| Compound | Symmetry | Functional | Volume [Å³/atom] | lab value |
|---|---|---|---|---|
| HfWMo2SeTe7 | Pm | rev-vdW-DF2 | 25.7 | - |
| BiSeI | Pnma, No. 62 | DFT-PBEsol | 32.0 | volume 32.34 Å³/atom (293 K, diffraction) |
| ordered Mg0.5Cd0.5Se | R3m, No. 160 | DFT-r2SCAN | 27.5 | - |
| LaPtIn | P-62m, No. 189 | DFT-PBE | 24.3 | - |
| Al3NSb2 | P3m1, No. 156 | PET-OMAD-S (machine-learned potential) | 21.9 | - |
| KF | Fm-3m, No. 225 | DFT-PBEsol | 18.7 | volume 19.11 Å³/atom (diffraction) |
| Si3CGe2 | P3m1, No. 156 | PET-OMat-S (machine-learned potential) | 17.7 | - |
| Sn4Se7S | R3m | PET-MAD-S 1.6 (machine-learned potential) | 26.6 | - |
| CuPt-ordered GaAs0.5Sb0.5 | R3m, No. 160 | PET-OMat-S (machine-learned potential) | 26.9 | - |
| ordered CdAs0.5P1.5 | C2, No. 5 | PET-OMAD-S (machine-learned potential) | 22.4 | - |
| In4AlGaP6 | P1 | PET-OMAD-S (machine-learned potential) | 23.6 | - |
| In4Al2As3N3 | Cm, No. 8 | DFT-PBE | 19.9 | - |
| alpha-Bi2Pd | C2/m, No. 12 | DFT-PBEsol | 24.8 | volume 24.95 Å³/atom (diffraction) |
| TaMoCo2 | Pmmm | SevenNet-0 (machine-learned potential) | 13.5 | - |
| tetragonal perovskite BaTiO3 | - | DFT-PBE | 13.3 | volume 12.86 Å³/atom (diffraction) |
| Co2Si | Pnma, No. 62 | MACE-MPA-0 (machine-learned potential) | 10.6 | volume 10.89 Å³/atom (diffraction) |